Simulation summary

r2SCAN+rVV10 gives triclinic Mo2O2ICl7 (P1) (+0.75% biaxial strain parallel to (100)) (remark: doubtful) a hole effective mass (harmonic mean over directions) of 3.339 m₀.

r2SCAN meta-GGA predicts that tetragonal CuNi3Fe2 (P4/mmm) (remark: doubtful: it includes the strain energy of another functional's geometry) has a formation energy of -0.04 eV atom⁻¹.

mTASK predicts that hexagonal WS2 (P-6m2) (external pressure of 4.5 GPa) has a hole effective mass (harmonic mean over directions) of 0.761 m₀. In experiments on WS2 (single layer, P63/mmc), the hole mass is 0.39 m_e (monolayer, film, 300 K, parabolic fit of ARPES bands).

DFT (PBEsol) predicts that hexagonal PdTiSi (P63mc) has a v_t (polycrystal) of 3.219 km/s and a Debye temperature (elastic) of 436.3 K.

vdW-DF-cx+U predicts that monoclinic MnCdTe2 (Cm) has a computed band gap E_g of 1.25 eV. When MnCdTe2 (alloy, F-43m) is measured, the band gap is 2.2 eV (293 K, optical absorption edge).

DFT (PBEsol) predicts that tetragonal ZnCo2Sc3 (P4/mmm) (remark: not the ground state; doubtful) has a V/N of 15.7 Å^3/atom.

r2SCAN+D3(BJ) gives tetragonal Ta8SeS3 (I4mm) a power reflection coefficient at 589 nm of 51.00 %, a real part of the complex refractive index at 589 nm of 2.655, an extinction coefficient at 589 nm of 2.884, a real part of the complex refractive index at 193 nm of 2.028 and an extinction coefficient at 193 nm of 2.533.

EV93 gives orthorhombic CdMgH4F8 (F222) a computed band gap E_g of 6.15 eV.

r2SCAN meta-GGA gives orthorhombic Ru6NbTi5 (Immm) a formation energy of -0.76 eV atom⁻¹.

PET-MAD-S 1.6 (machine-learned potential) gives tetragonal AlGa2ZnBa (I-4m2) a V/N of 22.2 Å^3/atom.

MACE-MPA-0 (machine-learned potential) predicts that orthorhombic AlZr2O5 (Cmcm) (remark: without LO-TO splitting) has a top zone-centre optical mode of 633 cm-1.

HSE06 hybrid DFT predicts that rhombohedral Ag3SO3F3 (R3) has a computed minimum direct band gap of 1.804 eV.

PET-OMat-S (machine-learned potential) gives monoclinic In7GaAs4Bi4 (Pm) (remark: without LO-TO splitting) a top zone-centre optical mode of 194 cm-1.

HSE06 hybrid DFT gives monoclinic Ni4CrZrTe6 (Pm) (remark: doubtful) a largest on-site spin moment of 3.436 μB.

MACE-MPA-0 (machine-learned potential) predicts that cubic In4Ni4Co4Zr3Hf (P-43m) has a V/N of 15.6 Å^3/atom.

SG4 predicts that trigonal Sc4SrBaO8 (P-31m) has an elastic constant C33 of 110.8 GPa, an elastic constant C44 of 33.56 GPa and a Voigt-Reuss-Hill Poisson ratio ν_VRH of 0.411.

PBEsol+U+SOC gives triclinic C10H24Cu2N4O8 (P-1) (remark: not the ground state) a computed band gap E_g of 1.91 eV.

r2SCAN meta-GGA gives Cd4OS3 (Pmn21) a formation energy of -0.88 eV atom⁻¹.

r2SCAN meta-GGA predicts that hexagonal SnPt2Y (P63/mmc) (+3% strain along [1-100], no Poisson relaxation) has a mean NN distance of 2.825 angstrom, a shortest Y–neighbor distance in the first coordination shell of 3.020 angstrom and a maximum first-shell bond length around yttrium of 3.072 angstrom.

r2SCAN meta-GGA gives hexagonal NbYCN (P-6m2) a density of states N(E) averaged over approximately E_F ± 0.2 eV of 0.374 states/eV per atom.

PET-OMAD-S (machine-learned potential) predicts that triclinic SnHgCu2Se2Te2 (P1) (P1 site ordering, fraction of unlike pairs = 50%) has a v_t (polycrystal) of 1.492 km/s and a Debye temperature (elastic) of 167.4 K.

rSCAN predicts that ilmenite TiNiO3 (external pressure of 12 GPa) has a net magnetization of 0.40 μB/atom. Experiment gives TiNiO3 (R-3) at ambient pressure a saturation moment per atom of 0.446 μB (in a saturating field, 1.5 K, pulsed-field magnetisation).

rVV10 gives orthorhombic CCl2F3I (Cmce) (uniaxial strain ε = -2.4% along [001]) a hole effective mass (harmonic mean over directions) of 1.310 m₀, an energy difference ΔE with respect to the unstrained lattice of 0.225 meV atom⁻¹ and a uniaxial normal stress (compression negative) of -0.185 GPa.

DFT-LDA predicts that AuCoS2 (P63/mmc) (remark: doubtful: it includes the strain energy of another functional's geometry) has a formation energy of -0.49 eV atom⁻¹.

DFT (PBEsol) predicts that monoclinic InCrTe4 (P2/m) (uniaxial strain ε = -1.5% along [010]) has a net magnetization of 0.00 μB/atom.

SevenNet-0 (machine-learned potential) gives rhombohedral InBiTeSe (R3m) (remark: doubtful: it relaxed to a cell whose proportions differ from the given one's by over 8%) an incompressibility of 28 GPa.

r2SCAN meta-GGA predicts that tetragonal Zn6NbMn (P4/mmm) has a formation energy of -0.13 eV atom⁻¹.

HSE06 hybrid DFT predicts that tetragonal Ni2WSi2 (I4/mmm) (remark: doubtful: it includes the strain energy of another functional's geometry) has a formation energy of -0.25 eV atom⁻¹.

r2SCAN meta-GGA gives tetragonal ZnPbSTe (I-4m2) a V/N of 26.2 Å^3/atom.

DFT (PBEsol) gives monoclinic AgIrS4 (P2/m) a lowest Γ-point phonon frequency excluding acoustic modes (imaginary reported as negative) of 76.70 cm-1.

HSE06 hybrid DFT gives SbAsTe3 (P21/m) (on the lattice of BiAsTe3) a computed minimum direct band gap of 0.830 eV.

HISS gives orthorhombic Ni3Co4Pt (Pmm2) (-1% biaxial strain parallel to (010)) (remark: doubtful: the cells may be in different spin or electronic states, so their differences needn't come from the stated change) a density of states N(E) averaged over approximately E_F ± 0.2 eV of 0.287 states/eV per atom, a near-E_F spin polarization of -28.83 % and a largest on-site spin moment of 2.303 μB.